formula, symmetry, case, functional, enthalpy of formation [eV atom⁻¹], measured
orthorhombic Cd6(SH)S5Cl, Pmc21, -, HSE06+D3, -0.7, -
monoclinic lead metavanadate (PbV2O6), C2/m, -, r²SCAN, -2.3, "PbV2O6 (Pnma): formation enthalpy = -1842 kJ/mol, or -2.121 eV/atom (room-temperature solution calorimetry)"
monoclinic Na8Lu4Bi4HTe16, C2/m, spin-paired calculation, r2SCAN+rVV10, -1.0, -
monoclinic nickel tungstate (NiWO4), P2/c, -, r²SCAN, -2.0, "formation enthalpy = -1128.8 kJ/mol (monoclinic, 298 K)"
Ti6Ru3ZnAl2, I4/mmm, -, r²SCAN, -0.5, -
monoclinic K4PtO5, C2, -, r²SCAN, -1.1, -
KY3Si4, Pmmn, -, r²SCAN, -0.7, -
Ru7RhGe12, P21212, -, r²SCAN, -0.3, -
tetragonal LiGe3P3, P4/m, -, r2SCAN+rVV10, -0.2, -
monoclinic Li2AgNbSi4O12, P21, -, r²SCAN, -2.7, -
hexagonal ordered W0.75Mo0.25C, P-6m2, -, PBEsol, -0.2, -
orthorhombic Hf10Ge4Si8SbTe, Pmm2, -, r²SCAN, -0.7, -
trigonal NaSc6N2, P-3m1, -, r²SCAN, -0.9, -
MnCoPtGe, F-43m, -, r²SCAN, -0.4, -
hexagonal Cs2La6Ge5Se7, P-62m, -, r²SCAN, -1.5, -
tetragonal ZnSc(PO4)(SO4), I-4m2, -, r²SCAN, -2.3, -
monoclinic Be2V2O7, C2/c, -, r2SCAN+rVV10, -2.6, -
rhombohedral Sr7Zr(BO3)6, R-3, -, r²SCAN, -3.1, -
orthorhombic Zn2AlSbSe2, C222, -, r²SCAN, -0.6, -
rhombohedral Na2Hf3N4, R-3m, -, r²SCAN, -1.5, -
tetragonal Mo19Si5B16, P-4m2, -, r²SCAN, -0.5, -
trigonal Ti3B4O6N4, P312, -, r²SCAN, -2.3, -
tetragonal Cs2Mg8SbAs5, P4/mmm, -, r²SCAN, -0.8, -
LaCu6Ti8O24, Pmmm, -, r²SCAN, -2.5, -